Computed values

According to TASK, Al₅TiW₂ (space group P4/mmm) has a reflectivity at 589 nm of 50.76 %, an optical constant n at 589 nm of 4.121, an imaginary part of the refractive index at 589 nm of 2.693, an optical constant n at 193 nm of 1.910 and an imaginary part of the refractive index at 193 nm of 2.050.

At the optB88-vdW level, C12H12S4 (space group P21/c) (at 4 GPa) shows an electron effective mass of 5.62 m₀.

At the PBEsol level, BiP₃Sc₄ (space group Pm3̄m) (keeping the Y₄P₃Bi lattice) shows a polycrystalline longitudinal sound velocity of 4.607 km s⁻¹, a speed of sound (shear waves, polycrystal) of 2.914 km s⁻¹ and a Debye temperature from elastic wave velocities of 330.4 K.

At the WC level, AgCuIn (space group P6̄m2) shows an electronic density of states near the Fermi level (within about 0.4 eV) of 0.245 states/eV per atom.

At the MACE-MPA-0 (machine-learned potential) level, Cu₃NiRu₂W₂ (space group Cm) shows a mean atomic volume of 13.3 Å³/atom.

At the r2SCAN level, CaIn₇Ir₂ (space group I4/mmm) shows a unit-cell edge length a of 4.588 angstrom, a c lattice constant of 21.64 angstrom, a mass per unit volume of 8.955 g/cm3 and an average nearest-neighbor distance ⟨dNN⟩ of 2.838 angstrom.

At the SevenNet-0 (machine-learned potential) level, TaRuCuPt (space group Pmmm) (remark: doubtful: it relaxed to a cell whose proportions differ from the given one's by over 8%) shows a GH of 47.76 GPa, a Young's modulus E in the Hill approximation of 134.4 GPa, a Voigt-Reuss-Hill Poisson ratio ν_VRH of 0.407, a polycrystalline longitudinal sound velocity of 4.497 km s⁻¹, a speed of sound (shear waves, polycrystal) of 1.777 km s⁻¹ and a Debye temperature from elastic wave velocities of 243.9 K.

According to r2SCAN, AuCl₄K (space group P2₁/c) has a ΔHf of -1.11 eV per atom. In the lab, it shows a formation enthalpy of -609 kJ/mol (isoperibol solution calorimetry).

According to TPSSh, Pb₃STe₃Zn (space group R3m) has a calculated band-gap energy of 1.34 eV.

At the r²SCAN+rVV10 level, Ca₃GeNi₇Si (space group R3m) shows an electronic density of states near the Fermi level (within about 0.4 eV) of 0.543 states/eV per atom.

At the HSE06 level, Ca₂MoO₆Ru (space group C2/m) shows a calculated band-gap energy of 0.00 eV.

According to HISS, Fe₂Ni₄PdPt (space group P4/mmm) has a total magnetic moment per atom of 1.32 Bohr magnetons per atom.

According to WC, Pt6AgAu (space group P4/mmm) (+3% biaxial strain in the (001) plane, other dimensions held) has a calculated band-gap energy of 0.00 eV.

At the MACE-MPA-0 (machine-learned potential) level, Ga₂IrSc₅ (space group I4/mmm) shows a B0 of 88 GPa.

At the PBEsol level, S₃W₂ (space group P2₁/m) (biaxial ε∥ = +0.5%, (001) plane) shows an electronic density of states near the Fermi level (within about 0.2 eV) of 0.395 states/eV per atom, an energy difference ΔE with respect to the unstrained lattice of 0.458 meV atom⁻¹ and a half-trace of the in-plane stress tensor (compression negative) of 1.094 GPa.

According to revPBE0, Cu₂Se₄ZnZr (space group Aem2) (remark: doubtful: it includes the strain energy of another functional's geometry) has an E − E(I4̄2m ordering) of 78.28 meV atom⁻¹.

According to BLYP, Al4PSb3 (space group R3m) has a ΔHf of -0.49 eV per atom.

According to PBEsol, PbPt₂Si₂ (space group P6₃/mmc) has a mean atomic volume of 18.4 Å³/atom.

According to DSH, Bi₂GeTe₄ (space group R3̄m) has a calculated band-gap energy of 0.88 eV. In experiments on Bi2GeTe4 (R-3m), the band gap is 0.2 eV (0 K).

At the PBEsol level, Ni7Ge (space group P-6m2) (+1.2% biaxial strain in the (0001) plane) shows an electronic density of states near the Fermi level (within about 0.2 eV) of 1.579 states/eV per atom, a spin polarisation in the vicinity of the Fermi level of -61.70 %, a largest atomic spin magnetic moment of 0.565 μB, an energy difference ΔE with respect to the unstrained lattice of 3.779 meV atom⁻¹ and a half-trace of the in-plane stress tensor (compression negative) of 4.446 GPa.

At the MACE-MPA-0 (machine-learned potential) level, rocksaline MgN₂W shows a ΔHf of -0.75 eV per atom.

According to r2SCAN, Sr2HfTiSe6 (space group P4mm) (at 1.5 GPa) has a dilatation ΔV/V of -2.939 %.

According to PBEsol, Ga₃Ir₄Zn (space group P4/mmm) has a reflectivity at 589 nm of 49.14 %, an optical constant n at 589 nm of 3.104, an imaginary part of the refractive index at 589 nm of 2.751, an optical constant n at 193 nm of 2.736 and an imaginary part of the refractive index at 193 nm of 1.784.

At the SG4 level, Au₂In₂S₃Te (space group C2) shows a GH of 13.91 GPa, a Young's modulus E in the Hill approximation of 35.97 GPa, a Voigt-Reuss-Hill Poisson ratio ν_VRH of 0.293, a polycrystalline longitudinal sound velocity of 2.597 km s⁻¹ and a speed of sound (shear waves, polycrystal) of 1.405 km s⁻¹.

At the HISS level, Nb₆Pt₇ (space group R3̄m) shows an electronic density of states near the Fermi level (within about 0.4 eV) of 0.638 states/eV per atom.

According to TPSS, Co₂MoPt (space group I4/mmm) (under 2.5 GPa pressure) has an electronic density of states near the Fermi level (within about 0.4 eV) of 1.023 states/eV per atom and a largest atomic spin magnetic moment of 1.205 μB.

At the B3PW91 level, AtNTi (space group Pmmn) shows a calculated band-gap energy of 0.23 eV.

At the LDA level, Sr3RuO6 (space group C2/m) shows an electronic density of states near the Fermi level (within about 0.2 eV) of 0.573 states/eV per atom.

According to BLYP+D3(BJ), CuGe₂O₅ (space group P1̄) (keeping the CdGe₂O₅ lattice) has a total magnetic moment per atom of 0.12 Bohr magnetons per atom.

At the r²SCAN+D3(BJ) level, Ag₂AuCu₅ (space group Amm2) shows a mean atomic volume of 13.6 Å³/atom.

According to r²SCAN+D3(BJ), C₂₆H₁₆ (space group P1̄) (remark: doubtful: two programs disagree under rVV10) has a b-axis lattice constant of 7.443 angstrom. In experiments on it, a = 6.292, b = 7.673, c = 16.424 Å (single crystal, 123 K, single-crystal X-ray diffraction, on the paper's own axes).

According to rev-vdW-DF2, CdSn₂Te₄Zn (space group P3m1) has a mean atomic volume of 35.0 Å³/atom.